{"compound": "SrRh2", "space_group": "Fd-3m", "method": "DFT-LDA", "density of states within about 0.2 eV of the Fermi level [states/eV per atom]": 1.112}
{"compound": "fluorite-type lanthanum dihydride", "system": "(001) plane strained biaxially by +1%, remaining dimensions unchanged", "method": "r2SCAN meta-GGA", "density of states within about 0.2 eV of the Fermi level [states/eV per atom]": 0.310, "mean Fermi velocity [10⁵ m/s]": 5.266, "Drude plasma energy (mean over directions) [eV]": 3.917, "Drude plasma energy (in the basal plane) [eV]": 3.896, "Drude plasma energy (along c) [eV]": 3.959, "resistivity times mean free path, ρλ (mean over directions) [10⁻¹⁶ Ω m²]": 17.59, "experiment": "LaH2 (Fm-3m): plasma energy 3.88 eV (film, ellipsometry)"}